Ba3Ti2O7 (Fmm2) / DFT-HSE06 / calculated direct band gap 4.06 eV / bandgap calculated with spin–orbit coupling (SOC) 3.89 eV
CaAlO(BO₃) (Ccc2) / DFT-HSE06 / calculated direct band gap 6.64 eV
Y₃InO₆ (R3̄) / DFT-HSE06 / calculated direct band gap 5.37 eV / bandgap calculated with spin–orbit coupling (SOC) 5.19 eV; vs measured: Y1.5In0.5O3 (alloy, Ia-3): band gap 4.7 eV (film, UV-vis transmission)
tungsten diselenide (P6₃/mmc) / HSE06+D3 / calculated direct band gap 2.12 eV / density 10.00 g cm⁻³ / energy relative to competing phases -637 meV/atom; vs measured: smallest direct gap 1.62 eV (spectroscopic ellipsometry), density 9 g/cm³ (hexagonal)
ZrS2 (P-3m1) / HSE06+D3 / calculated direct band gap 2.21 eV / bandgap calculated with spin–orbit coupling (SOC) 1.37 eV / density 4.02 g cm⁻³ / energy relative to competing phases -48 meV/atom; vs measured: band gap 1.68 eV (1T octahedral layered), density 3.82 g/cm³ (pycnometry)
NiIn₇Si₄F₂₄ (P4̄2m) / PBE0 / calculated direct band gap 2.64 eV / density 3.52 g cm⁻³ / energy relative to competing phases 58 meV/atom
KMgP (P4/nmm) / DFT-HSE06 / calculated direct band gap 2.63 eV
Cs4AuCl3 (P4/mmm) / DFT-HSE06 / calculated direct band gap 3.28 eV / bandgap calculated with spin–orbit coupling (SOC) 2.75 eV
double perovskite Sm₂NiMnO₆ / DFT-r2SCAN (remark: 4f levels left out) / calculated direct band gap 2.14 eV
tristrontium tungstate (P2₁/c) / r²SCANh / calculated direct band gap 4.55 eV / density 6.15 g cm⁻³ / energy relative to competing phases 6 meV/atom
Ba3MgTa2O9 (P63/mmc) / DFT-HSE06 / calculated direct band gap 5.18 eV / density 7.31 g cm⁻³ / energy relative to competing phases 26 meV/atom; vs measured: Ba3MgTa2O9 (1:2 ordered hexagonal perovskite, P-3m1): density 7.636 g/cm³ (theoretical density from lattice parameters)
chalcopyrite BeSnAs₂ / DFT-HSE06 / calculated direct band gap 1.55 eV / bandgap calculated with spin–orbit coupling (SOC) 1.21 eV
SrNbO₄ (P1̄) / DFT-HSE06 / calculated direct band gap 4.68 eV
half-Heusler ThNiSn / DFT-HSE06 / calculated direct band gap 0.61 eV / bandgap calculated with spin–orbit coupling (SOC) 0.17 eV
Ca2In2O5 (Pnma) / DFT-HSE06 / calculated direct band gap 2.68 eV
Ga₂Si₂O₇ (P2₁/c) / DFT-HSE06 / calculated direct band gap 5.89 eV
Tl₂GeSe₃ (P1̄) / DFT-HSE06 / calculated direct band gap 1.78 eV / bandgap calculated with spin–orbit coupling (SOC) 1.54 eV; vs measured: band gap 1.7 eV (triclinic)
BaGa2Te2Se2 (Cccm) / DFT-HSE06 / calculated direct band gap 1.92 eV / bandgap calculated with spin–orbit coupling (SOC) 1.69 eV
Ba4PtTi3O12 (R-3m) / DFT-PBEsol / calculated direct band gap 1.76 eV
GaAlN2 (P3m1) / r²SCAN+rVV10 / calculated direct band gap 3.39 eV
ordered MgTe₀.₇₅Se₀.₂₅ (P4̄m2) / HSE06+D3 / calculated direct band gap 3.16 eV / bandgap calculated with spin–orbit coupling (SOC) 2.88 eV / density 3.85 g cm⁻³ / energy relative to competing phases 85 meV/atom
β-silicon triboride / DFT-HSE06 / calculated direct band gap 2.22 eV; vs measured: band gap 2.0 eV (diffuse reflectance)
Tl₂GeS₃ (P1̄) / DFT-HSE06 / calculated direct band gap 2.65 eV / bandgap calculated with spin–orbit coupling (SOC) 2.32 eV; vs measured: band gap 2.3 eV
CuMg₂AlSe₄ (Pmn2₁) / DFT-HSE06 / calculated direct band gap 2.79 eV